DFT results

Li3ScAs2 in P-3m1 | SevenNet-l3i5 (machine-learned potential) | mean atomic volume: 16.4 A^3/atom
Co4Ga3Sn in P4/mmm | PET-OMAD-S (machine-learned potential) | mean atomic volume: 12.3 A^3/atom
CuInTe₂ in Pmn2₁, biaxial ε_∥ = +3%, (001) plane | HISS | mean atomic volume: 31.0 A^3/atom; vs observed: unstrained CuInTe2 (I-42d): volume 29.33 Å³/atom (diffraction)
ordered ReSe₁.₅Te₀.₅ in P6̄m2 | rev-vdW-DF2 | mean atomic volume: 21.7 A^3/atom
YCu₃P₂ in P3̄m1 | rev-vdW-DF2 | mean atomic volume: 14.9 A^3/atom
Ti2Bi in I4/mmm, at 6 GPa | r2SCAN | mean atomic volume: 19.2 A^3/atom
Ba₂UCoO₆ in Fm3̄m | r2SCAN | mean atomic volume: 14.5 A^3/atom
VAu₄ in C2/m, biaxial ε_∥ = -0.8%, (001) plane | PET-OMat-S (machine-learned potential) | mean atomic volume: 17.0 A^3/atom
cubic Mg₂Si | PET-MAD-S 1.6 (machine-learned potential) | mean atomic volume: 21.1 A^3/atom; vs observed: volume 21.34 Å³/atom (diffraction)
triclinic CaGe₂O₅, at p = 6 GPa | HSE06 | mean atomic volume: 10.9 A^3/atom; vs observed: CaGe2O5 (P-1) at ambient pressure: volume 11.35 Å³/atom (diffraction)
Ru₂AgCu₄ in R3m, biaxial ε_∥ = +2.25%, (0001) plane | r2SCAN | mean atomic volume: 13.4 A^3/atom
NiIrGe2 in P21/c, -0.75% biaxial strain in the (001) plane | r2SCAN | mean atomic volume: 14.4 A^3/atom
Ba2ErNbO6 in Fm-3m | r2SCAN | mean atomic volume: 14.9 A^3/atom
AuS in P2₁/c | PBEsol | mean atomic volume: 19.8 A^3/atom
Gd₂O₃ in P6₃/mmc | LC-ωPBE | mean atomic volume: 16.0 A^3/atom; vs observed: Gd2O3 (Ia-3): volume 15.80 Å³/atom (293 K, diffraction)
Ti₅Mg₂ in C2/m, +1.5% uniaxial deformation along [010] | r2SCAN | mean atomic volume: 18.2 A^3/atom
In₃Al₃Sb₂As₄ in P3m1 | r2SCAN | mean atomic volume: 27.8 A^3/atom
BiNiO₃ in Imma | r2SCAN | mean atomic volume: 11.2 A^3/atom
ordered Mg₀.₄Zn₀.₆S₀.₄Te₀.₆ in R3m | HSE06 | mean atomic volume: 26.7 A^3/atom
Pb₅SnS₅Se in Pm, +1% uniaxial deformation along [100] | PBEsol | mean atomic volume: 25.8 A^3/atom
InPF₆ in R3̄ | r2SCAN | mean atomic volume: 14.1 A^3/atom
CrCoPd6 in P4/mmm | HSE03 (remark: not the ground state; doubtful) | mean atomic volume: 14.9 A^3/atom
ordered PbS₀.₂Te₀.₈ in Imm2 | r2SCAN | mean atomic volume: 33.7 A^3/atom
ordered Mo₁.₅W₀.₅TiC₃ in P3̄m1 | r2SCAN | mean atomic volume: 10.2 A^3/atom
CdSbO₂F in P2₁/m | HSE06+D3 | mean atomic volume: 15.7 A^3/atom
Zr₂Ti₂Ru₃N₇ in R3m, biaxial ε_∥ = -1.5%, (0001) plane | HSE06 | mean atomic volume: 10.0 A^3/atom
Cr₂Co₃Cu in P4/mmm | PBEsol | mean atomic volume: 10.5 A^3/atom
PdS₆Br₂ in P1̄, -1% uniaxial deformation along [001] | r2SCAN+rVV10 | mean atomic volume: 23.6 A^3/atom
Ta₄SnC₂As in P6̄m2 | r2SCAN | mean atomic volume: 15.0 A^3/atom
Al₄B₃P₇ in Imm2 | r2SCAN | mean atomic volume: 16.4 A^3/atom
Cr6Al2GaB6 in C2/m, +1% biaxial strain in the (100) plane | PBEsol | mean atomic volume: 9.4 A^3/atom
Ge3Si2C3 in P-6m2 | r2SCAN+rVV10 | mean atomic volume: 18.0 A^3/atom